Computed values

cesium nitrate (P3_1)
functional: r²SCAN
formation energy: -1.08 eV/atom
measured: formation enthalpy = -118.11 kcal/mol (298 K)

Pd2ZrIn (Fm-3m)
functional: BEEF-vdW
formation energy: -0.67 eV/atom

NiSO4·H2O (C2/c)
functional: r2SCAN+D3
lattice constant a: 6.741 Å
lattice constant b: 7.627 Å
lattice constant c: 7.356 Å
cell angle β: 117.22 degrees
measured: a = 6.829, b = 7.605, c = 7.463 Å (monoclinic kieserite type (alpha), single crystal, 293 K, C2/c setting, single-crystal XRD, on the paper's own axes)

ZrSeS (P3m1)
functional: revTPSS
volume: 25.4 Å³/atom

ThSi2-type BaGe2 (I41/amd)
functional: vdW-DF2
formation energy: -0.53 eV/atom

Y-Sn compound Y5Sn3 (P6_3/mcm)
functional: r2SCANh
formation energy: -0.89 eV/atom
measured: formation enthalpy = -582.4 kJ/mol (calorimetry)

rock-salt titanium nitride (Fm-3m)
functional: r2SCAN, harmonic
remark: the same as without the splitting, since it is a metal in r²SCAN
highest phonon at Γ with LO-TO splitting: 522 cm⁻¹

rutile nickel(II) fluoride (P4_2/mnm)
functional: r2SCAN0
computed band gap: 7.84 eV
measured: band gap = 9.0 eV

rhenium heptoxide (P2_12_12_1)
functional: revPBE+D3
remark: D3 may have made this false
formation energy: -1.46 eV/atom
measured: formation enthalpy = -1240.1 kJ/mol, or -1.4281 eV/atom (298 K)

MgGa2S4 (C2/c), on the r2SCAN structure
functional: r2SCAN with independent particles and r2SCAN's gap
electronic permittivity: 5.57

monoclinic copper germanium sulfide
functional: rev-vdW-DF2
bulk modulus: 76 GPa

Sr2YNbO6 (P21/c)
functional: B3LYP
volume: 14.4 Å³/atom
measured: volume = 14.05 Å³/atom (293 K, diffraction)

YAG (YAG)
functional: PBE0
isotropic shear modulus: 113 GPa
isotropic Young's modulus: 283 GPa
isotropic Poisson's ratio: 0.247
elastic constant C11: 334 GPa
elastic constant C12: 113 GPa
elastic constant C13: 113 GPa
measured: shear modulus = 112 GPa (garnet, single crystal, average from measured elastic constants, Brillouin scattering), Young's modulus = 283.6 GPa (ceramic), Poisson's ratio = 0.25 (single crystal, 295 K, from measured single-crystal elastic constants), C11 = 333 GPa (cubic), C12 = 112 GPa (single crystal, 298 K)

cesium cerium cadmium selenide (CsCeCdSe3) (Cmcm)
functional: optB86b-vdW
lattice constant a: 4.388 Å
lattice constant b: 15.690 Å
lattice constant c: 11.352 Å
measured: a = 4.388, b = 15.758, c = 11.424 Å (153 K, diffraction, on the paper's own axes)

kyawthuite (BiSbO4) (C2/c)
functional: r2SCAN, corrected for spin-orbit coupling
formation energy: -1.43 eV/atom

cubic gallium arsenide
functional: r2SCAN, harmonic
highest phonon at Γ with LO-TO splitting: 287 cm⁻¹
TO phonon at Γ: 265 cm⁻¹
measured: zone-centre LO phonon = 36 meV (approximate value), zone-centre TO phonon = 273 cm⁻¹ (zinc blende, infrared lattice spectra)

cesium indium telluride (CsInTe2) (C2/c)
functional: optB88-vdW
formation energy: -0.77 eV/atom

cerium monosulfide (Fm-3m)
functional: PBEsol
net magnetic moment: 0.00 μB/atom

magnetite (Fe3O4) (Fd-3m)
functional: vdW-DF3-opt2
spin moment of Fe: 3.35 μB
measured: ordered moment = 3.82 μB (for Fe, A site, polarized neutron diffraction)

celestite (strontium sulfate)
functional: PBE0
volume: 13.0 Å³/atom
measured: volume = 12.83 Å³/atom (diffraction)

C15 HfMo2
functional: B3LYP
formation energy: -0.17 eV/atom
measured: formation enthalpy = -19.2 kJ/mol, or -0.06633 eV/atom (powder, high-temperature direct synthesis calorimetry)

Na2O2 (P-62m)
functional: HSEsol
formation energy: -1.10 eV/atom
measured: formation enthalpy = -513.2 kJ/mol (hexagonal, 298 K)

spinel zinc thiochromite
functional: r2SCANh
computed least direct gap: 1.79 eV

Ni2MnIn (Fm-3m)
functional: r2SCAN+D4
formation energy: -0.21 eV/atom
measured: formation enthalpy = -0.2539 eV/atom (298 K, direct reaction calorimetry)

silver chromate (Pnma)
functional: HSEsol
lattice constant a: 10.007 Å
lattice constant b: 6.881 Å
lattice constant c: 5.514 Å
measured: a = 10.063, b = 7.029, c = 5.54 Å (diffraction, on the paper's own axes)

rhombohedral bismuth
functional: MS2
volume: 34.0 Å³/atom
measured: volume = 35.38 Å³/atom (diffraction)

YAu2 (I4/mmm)
functional: rVV10
volume: 21.8 Å³/atom

Ruddlesden–Popper Sr3Ti2O7 (I4/mmm)
functional: LDA
lattice constant a: 3.847 Å
lattice constant c: 20.010 Å
measured: a = 3.9, c = 20.38 Å (Sr3Ti2O7 type)

NaCl-type barium oxide
functional: PBEsol
TO phonon at Γ: 77.3 cm⁻¹
measured: zone-centre TO phonon = 155 cm⁻¹ (rocksalt)

hexagonal iron germanide (P6/mmm)
functional: r²SCAN
formation energy: 0.01 eV/atom

HoB2 (P6/mmm)
functional: PBE
volume: 11.9 Å³/atom
measured: volume = 11.85 Å³/atom (diffraction)

ilmenite (iron(II) titanate)
functional: HSE06+D3
remark: D3 may have made this false; near a switch in D3
isotropic shear modulus: 69.2 GPa
isotropic Young's modulus: 186 GPa
isotropic Poisson's ratio: 0.343
elastic constant C11: 335 GPa
elastic constant C12: 181 GPa
elastic constant C13: 128 GPa